Calculated properties

formula & symmetry & case & theory & calculated VBM–CBM gap [eV] & experiment \\
\hline
Heusler Co2FeSi & - & - & AM05 & 0.00 & - \\
MgZn4SeTe4 & Imm2, No. 44 & -1.2% uniaxial strain along [001] & LDA & 1.33 & - \\
La3Bi6SbAs2 & C2/m, No. 12 & +1% biaxial strain in the (010) plane & HSE06 & 0.00 & - \\
M-type lutetium tantalate & C2/c, No. 15 & -2.4% biaxial strain in the (001) plane, other dimensions held & r2SCAN50+SOC & 9.08 & - \\
TiTa2Cr & P4/mmm & - & MS1 & 0.00 & - \\
titanium difluoride & R3m, No. 160 & - & vdW-DF3-opt2 & 1.36 & - \\
ScHfSn & P4/nmm, No. 129 & - & r2SCAN+rVV10 & 0.00 & - \\
MnIr3Al2 & P-3m1, No. 164 & - & r²SCAN & 0.00 & - \\
MgAuPdZn & F-43m, No. 216 & - & LDA & 0.00 & - \\
zinc-blende aluminum phosphide & - & +4.5% shear strain between [110] and [001] & TM & 1.32 & unstrained AlP (F-43m): band gap = 2.45 eV (300 K, indirect absorption edge) \\
CaAg2SnSe4 & I-4, No. 82 & - & r²SCAN & 1.02 & - \\
Hf2Sn2Te3S5 & P1, No. 1 & - & HSE06+D3(BJ) & 0.21 & - \\
VF5 & P4/n & at 3 GPa & HSE06+D3 & 5.27 & - \\
Ti3Mo2Ni & P4/mmm, No. 123 & on the lattice of Ti3Mo2Al & HSE06 & 0.00 & - \\
SrGeF6 & Fm-3m & -2.4% biaxial strain in the (111) plane & HSE06 & 8.72 & - \\
CaAuHg3 & I4mm, No. 107 & - & WC & 0.00 & - \\
Sr2MgN6C6O6 & R-3, No. 148 & - & RS-DDH & 7.04 & - \\
KLiO & Cmce & +2.25% shear strain between [100] and [010] & LDA (VWN) & 2.53 & - \\
sodium tantalate & R3c, No. 161 & - & r2SCAN+SOC & 3.28 & NaTaO3 (perovskite, Pnma): band gap = 4.0 eV (powder, solid-state synthesis at 850 °C) \\
MgZnSSe & R3m, No. 160 & - & HISS & 3.18 & - \\
bcc potassium & - & +2% biaxial strain in the (001) plane, other dimensions held & LDA & 0.00 & unstrained K (Im-3m): band gap = 0 eV (a metal, no gap) \\
GeBi2Se4 & R3m, No. 160 & - & r2SCAN+rVV10 & 0.29 & - \\
RhPt2NiAl4 & Cmmm, No. 65 & - & HSE06 & 0.00 & - \\
Zr2TiHfN4 & I4/mmm, No. 139 & - & HSE06 & 0.00 & - \\
W4Ru3 & R3m, No. 160 & - & HSE06 & 0.00 & - \\
Mg2STe & P3m1, No. 156 & at 4 GPa & HSE06 & 2.51 & - \\
In4NAs3 & Pmm2, No. 25 & - & HSEsol & 0.00 & - \\
Al3P2As & I-4m2, No. 119 & at 3 GPa & HSE06 & 2.12 & - \\
In3GaP4 & P3m1 & - & HSE06 & 1.31 & In0.75Ga0.25P (P63mc): band gap = 1.6 eV (nanostructure, 10 K, photoluminescence assigned to band-to-band emission) \\
CaMgLi & I4mm, No. 107 & - & HSE12s & 0.00 & - \\
Nb6ReAl & Pm-3, No. 200 & - & PBEsol+DMFT & 0.00 & - \\
MgZn3TeSe3 & Pm, No. 6 & on the lattice of CdZn3TeSe3 & HSE06 & 2.02 & - \\